Computed values

Sc2MgMnC (P4/mmm, no. 123) | r2SCAN meta-GGA | log-log slope of magnetic moment versus volume 0.82 | incompressibility K 90.9 GPa
Ru3P2 (P-3m1, no. 164) | r2SCAN meta-GGA | 4d orbital population per Ru atom (occupied states) 7.4 | barycentre of the filled part of the Ru 4d band referenced to the Fermi energy -2.71 eV | 3p orbital population per P atom (occupied states) 3.2 | barycentre of the filled part of the P 3p band referenced to the Fermi energy -5.34 eV
BaNi2Sc8O15 (Cmc21) | r2SCAN+U shifted to the HSE06 gap | E_onset (direct absorption, α = 1/μm) 5.35 eV | calculated optical absorption onset relative to Eg 0.03 eV | E_onset (direct absorption, α = 10/μm) 5.90 eV | 589 nm absorption coefficient due to k-conserving transitions 0.00 per μm | ideal solar cell efficiency for a 0.5 μm thick absorber with direct absorption only 0.0 %
RbHfH2Cl8 (P-1, no. 2) | HSE06 hybrid DFT | calculated Eg 1.85 eV
Ba2ZrSnO6 (Fm-3m, no. 225) | r2SCAN meta-GGA | mean Ba Bader volume 22.1 Å3 | mean Zr Bader volume 9.8 Å3 | mean Sn Bader volume 9.6 Å3 | mean O Bader volume 13.5 Å3
MgPd5Te (P4/mmm) | r2SCAN meta-GGA | enthalpy of formation -0.47 eV/atom
NiMnSe4 (P2/m, no. 10) | r2SCAN+rVV10 | partial DOS of Ni 3d states at EF per eV and Ni atom 0.32 | partial DOS of Mn 3d states at EF per eV and Mn atom 0.23 | partial DOS of Se 4p states at EF per eV and Se atom 0.30
TaRuSi (P-62m, no. 189) | r2SCAN meta-GGA | σ_abs/V for a small spherical nanoparticle in water at λ = 400–700 nm 9.9 μm²/μm³ | σ_abs/V for a small spherical nanoparticle in water at λ = 700–1350 nm 3.8 μm²/μm³
EuSiF6 (R-3m, no. 166) | r2SCAN meta-GGA | fluorine electric field gradient (Vzz) 11.8 ×10²¹ V/m² | asymmetry parameter η of the F EFG tensor 0.40
Rb4PaU3Te8 (R-3m) | r2SCAN+rVV10 | shortest Pa–Te bond length 3.15 Å | shortest U–Te bond length 3.17 Å | shortest Rb–Te bond length 3.61 Å
La3Pd2Pt2Ge4 (Immm, no. 71) | r2SCAN meta-GGA | average imaginary part of the interband relative permittivity (800–2500 nm) 29
EuAuAs (P6_3/mmc, no. 194) | r2SCAN meta-GGA | magnetization M 2.33 μ_B/atom; vs measured: saturation moment per atom = 2.267 μB (in a saturating field, along c, 2 K, magnetisation isotherm)